Calculated properties

Ge<sub>2</sub>C<sub>3</sub> in #160, on the lattice of Si2C3 by SCAN => density of states within about 0.2 eV of the Fermi energy 0.157 states/eV per atom
In2GaAlS6 in P-6m2, at a pressure of 3 GPa by DFT-PBEsol => effective mass of electrons 0.12 m0
CuPt-ordered In<sub>0.5</sub>Ga<sub>0.5</sub>P by DFT-PBE => atomic volume 23.7 Å³ per atom
cesium peroxide in #71, +2% biaxial strain in the (100) plane by DFT-PBEsol => lowest ω<sub>opt</sub>(Γ) (< 0 if imaginary) 68.05 cm⁻¹, one-third of the trace of the high-frequency dielectric tensor 3.244, mean long-wavelength refractive index 1.801
aluminum phosphide in #194 by DFT-PBE => theoretical E<sub>g</sub> 0.00 eV; vs experimental value: AlP (F-43m): band gap = 2.5 eV
Sn<sub>2</sub>SSe<sub>2</sub>Te in #156 by rVV10 => atomic volume 28.1 Å³ per atom
Nb2WMo in Cmm2 by DFT-PBE => first-shell Mo bond distance (max.) 3.227 Å
RuNbSi in #216 by DFT-PBEsol => compression modulus 199 GPa
pyrite-type ruthenium disulfide in #205, at 9 GPa by rev-vdW-DF2 (remark: without LO-TO splitting) => highest Γ-point phonon frequency 453 cm⁻¹
ordered Al<sub>0.25</sub>Ga<sub>0.75</sub>Sb in #215 by PET-OMAD-S (machine-learned potential) => ΔE<sub>f</sub> -0.12 eV atom⁻¹
Cd<sub>4</sub>SSe<sub>2</sub>Te in #6, +1% biaxial strain in the (001) plane by DFT-r2SCAN => atomic volume 29.8 Å³ per atom
NbWAl6 in P4/mmm by PET-OMat-S (machine-learned potential) (remark: without LO-TO splitting) => highest Γ-point phonon frequency 367 cm⁻¹
monoclinic GaInO<sub>3</sub> in #12, -1% uniaxial strain along [010] by PET-OMAD-S (machine-learned potential) => energy relative to the unstrained structure 0.833 meV atom⁻¹, uniaxial normal stress (compression negative) -2.166 GPa
InAgBr<sub>4</sub> in #156 by PBE+D3(BJ) => atomic volume 27.3 Å³ per atom
wurtzite InP in P63mc, +1% uniaxial strain along [0001] by GFN1-xTB (tight binding) => energy relative to the unstrained structure 0.827 meV atom⁻¹, uniaxial normal stress (compression negative) 1.002 GPa
t-tellurium, +2.4% uniaxial strain along [1-100] by DFT-PBE => theoretical E<sub>g</sub> 0.25 eV; vs experimental value: unstrained Te (P3121): band gap = 0.33 eV
NaMgP in P63mc, +0.75% biaxial strain in the (0001) plane by DFT (LDA) => (0001) out-of-plane strain -0.250 %
Ca<sub>5</sub>OTe<sub>4</sub> in #139 by DFT-PBEsol => atomic volume 28.3 Å³ per atom
Ni<sub>2</sub>PbO<sub>3</sub> in #65 by WC => total magnetic moment per atom 0.11 μB per atom
boron nitride in #187, +1% biaxial strain in the (0001) plane by GW (G0W0 from PBE) => theoretical E<sub>g</sub> 5.89 eV; vs experimental value: unstrained BN (P-6m2): optical gap = 6.04 eV (deep-UV cryogenic micro-photoluminescence of the exciton)
hexagonal zinc sulphide, +1.5% biaxial strain in the (10-10) plane by GW (G0W0 from PBE) => theoretical direct band gap 3.209 eV; vs experimental value: unstrained ZnS (2H, P63mc): band gap = 3.91 eV (2 K, gap at Gamma)
AgKO in #139 by vdW-DF-cx => theoretical direct band gap 1.667 eV
cadmium chloride in #164 by GW (G0W0 from PBE) => theoretical E<sub>g</sub> 5.36 eV; vs experimental value: CdCl2 (phase not stated): band gap = 6.7 eV (35 K, approximate, onset of interband transition above exciton peak, reflectance)
PdNiSi2 in P4mm, at 1.5 GPa by DFT-PBEsol => atomic volume 12.6 Å³ per atom